Calculated properties

Q: What does MACE-MPA-0 (machine-learned potential) give for C$_{4}$Ti$_{2}$WZr (R$\bar{3}$m, #166) (under biaxial strain of +3% in the (0001) plane, other dimensions fixed)?
A: The energy relative to the unstrained cell is 34.18 meV/atom and the mean in-plane stress, positive in tension is 15.58 GPa.

Task: estimate the PET-OMat-S+D3(BJ) (machine-learned potential) result for Cl$_{12}$Cs$_{4}$LiNaSb$_{2}$ (I4/mmm, #139).
Answer: volume 30.4 Å³/atom

Task: estimate the DFT-PBEsol result for a sheet of BiSbSe2Te.
Answer: electron affinity 4.77 eV

Task: estimate the PBE+D3(BJ) result for GaInSSe (Cm, #8).
Answer: hole mass (harmonic mean over directions) 0.326 m_e

Q: What does r2SCAN+rVV10 give for SSeTi (P$\bar{3}$m1, #164) (remark: doubtful: it includes the strain energy of another functional's geometry)?
A: The formation energy is -1.42 eV/atom.

Task: estimate the DFT-PBE result for InSn (Imma, #74) (remark: doubtful: it includes the strain energy of another functional's geometry).
Answer: energy relative to the C2/m order 4.590 meV/atom

Q: What does DFT-PBEsol give for Bi$_{2}$CaMn (P4/nmm, #129) (remark: not the ground state)?
A: The theoretical band gap is 0.00 eV.
In experiments on Bi2CaMn (P4/nmm), the band gap is 0 eV (a metal, no gap).

Task: estimate the DFT (r2SCAN) result for face-centered cubic gold.
Answer: density of states within about 0.2 eV of the Fermi level 0.271 states/eV per atom, mean Fermi velocity 14.23 10⁵ m/s, shear modulus (Hill average) 19.08 GPa, Young's modulus (Hill average) 54.98 GPa, elastic constant C11 170.2 GPa and elastic constant C12 147.5 GPa
When it is measured, the shear modulus is 28 GPa (hard), the Young's modulus is 78.5 GPa (fcc, hard-drawn metal), the C11 is 192.9 GPa (fcc, single crystal, 298 K, adiabatic) and the C12 is 163.8 GPa (single crystal).

Task: estimate the GFN1-xTB (tight binding) result for Al$_{2}$AsInP$_{2}$ (P3m1, #156).
Answer: bulk modulus 66 GPa

Task: estimate the WC result for NbO$_{8}$Ti$_{2}$W (Cm, #8) (-0.5% (001) biaxial strain).
Answer: theoretical band gap 0.00 eV

Task: estimate the DFT (LDA) result for TaWSe4 (P-3m1).
Answer: density of states within about 0.4 eV of the Fermi level 0.356 states/eV per atom

Q: What does DFT-PBE give for Mg$_{6}$Se$_{8}$SnZn (C2/m, #12) (-2% (001) biaxial strain)?
A: The lattice constant a is 13.38 Å, the lattice constant b is 7.719 Å, the lattice constant c is 6.897 Å, the density is 4.738 g/cm³, the mean distance to the nearest neighbour is 2.725 Å and the shortest distance from Se to its first shell of neighbours is 2.688 Å.

Q: What does PBE+D3(BJ) give for AgZn (P4/mmm, #123)?
A: The theoretical band gap is 0.00 eV.
In the lab, AgZn (phase not stated) shows a band gap of 0 eV (metallic, no gap).

Q: What does DFT-PBE give for Ta2TiNbO8 (Imm2)?
A: The density of states within about 0.4 eV of the Fermi level is 0.492 states/eV per atom and the spin polarisation near the Fermi level is 24.33 %.

Task: estimate the DFT-PBE result for HfSnS4 (Cmmm) (+2% biaxial strain in the (001) plane).
Answer: energy relative to the unstrained cell 5.966 meV/atom and mean in-plane stress, positive in tension 2.062 GPa

Q: What does AM05 give for cubic SrTiO3 (Pm-3m) (-0.5% uniaxial strain along [001])?
A: The lowest optical phonon at the zone centre (negative if imaginary) is -95.74 cm⁻¹.

Task: estimate the DFT-PBE result for HfZrO4 (Pban) (-1% biaxial strain in the (100) plane).
Answer: longest distance from Zr to its first shell of neighbours 2.079 Å and strain normal to the (100) plane 0.396 %

Q: What does PET-MAD-S 1.6 (machine-learned potential) give for GaAlBP3 (P3m1)?
A: The formation energy is -0.33 eV/atom.

Task: estimate the rev-vdW-DF2 result for NbSe$_{3}$TeW (P3m1, #156) (+1% (0001) biaxial strain).
Answer: strain normal to the (0001) plane -0.476 %

Task: estimate the DFT-PBE result for CdO$_{6}$PbSc$_{2}$ (P$\bar{6}$m2, #187) (using the ZnSc$_{2}$PbO$_{6}$ cell parameters).
Answer: mean distance to the nearest neighbour 2.088 Å and mean distance from the Cd site to its 5 nearest neighbours 2.134 Å

Task: estimate the PET-MAD-S 1.6 (machine-learned potential) result for Hg$_{5}$STe$_{4}$ (I4/mmm, #139).
Answer: elastic constant C44 19.25 GPa

Task: estimate the PET-OMat-S (machine-learned potential) result for Hf$_{3}$N$_{4}$Ti (C2/m, #12) (-1.5% (010) biaxial strain).
Answer: energy relative to the unstrained cell 7.753 meV/atom and mean in-plane stress, positive in tension -7.560 GPa

Task: estimate the PET-OMAD-S (machine-learned potential) result for MgO$_{8}$W$_{2}$Zn (P2, #3).
Answer: volume 11.0 Å³/atom

Task: estimate the PBEsol+D3 result for C$_{2}$GeSi$_{3}$ (I$\bar{4}$m2, #119).
Answer: density of states within about 0.2 eV of the Fermi level 0.195 states/eV per atom

Q: What does PBE+D3(BJ) give for copper monoselenide (P4/nmm, #129)?
A: The volume is 18.0 Å³/atom.
In experiments on CuSe (P63/mmc), the volume is 19.31 Å³/atom (diffraction).

Task: estimate the HSE06@PBE result for AlGa$_{2}$N$_{4}$Y (Pm, #6) (-2.4% (001) biaxial strain).
Answer: theoretical smallest direct gap 3.428 eV

Q: What does PET-OMat-S (machine-learned potential) give for Al$_{4}$GaSb$_{5}$ (Cm, #8)?
A: The bulk modulus is 49 GPa.

Task: estimate the PBE+D3(BJ) result for In$_{8}$SSe$_{6}$Te (Cm, #8) (-1.6% (100) biaxial strain).
Answer: electron effective mass 0.09 m_e

Task: estimate the DFT-PBE result for MgZnSn2O6 (R3) (+1.5% biaxial strain in the (0001) plane, other dimensions held).
Answer: electron effective mass 0.22 m_e

Q: What does DFT-PBE give for Ag3Sb (Pmmn) (+2% biaxial strain in the (010) plane, other dimensions held)?
A: The mean distance to the nearest neighbour is 3.004 Å, the shortest distance from Sb to its first shell of neighbours is 3.017 Å and the longest distance from Sb to its first shell of neighbours is 3.203 Å.

Q: What does AM05 give for As$_{2}$Ga$_{3}$InSb$_{2}$ (P3m1, #156) (+1.6% (0001) biaxial strain)?
A: The volume is 28.3 Å³/atom.

Q: What does DFT-PBE give for La4FeCuO8 (Cmmm)?
A: The density of states within about 0.4 eV of the Fermi level is 0.062 states/eV per atom, the spin polarisation near the Fermi level is 58.15 % and the largest spin moment on one atom is 2.843 μB.